DFT results

formula, symmetry, method, longitudinal acoustic velocity (polycrystalline average) [km s⁻¹], transverse wave speed cT in a polycrystalline solid [km s⁻¹], Debye characteristic temperature from elastic data [K], measured
In2Ga2PSb2As, "P1, triclinic", PET-MAD-S 1.6+D3(BJ) (machine-learned potential), 4.185, 2.344, 258.3, -
cubic BaSnO3, Pm-3m, PBEsol, 6.250, 3.673, 502.5, "longitudinal speed of sound = 6150 m/s (cubic, single crystal, 298 K), transverse speed of sound = 3333 m/s (cubic, single crystal, 298 K, flux-grown), Debye temperature = 522 K (cubic, ceramic, from elastic constants)"
In2Ga2P2SbAs, "Pm, monoclinic", PET-MAD-S 1.6+D3(BJ) (machine-learned potential), 4.541, 2.524, 285.4, -
CoTi, "Pm-3m, cubic", EAM (force field), 5.199, 2.190, 304.6, "Debye temperature = 400 K (from elastic constants, quoted from Siethoff)"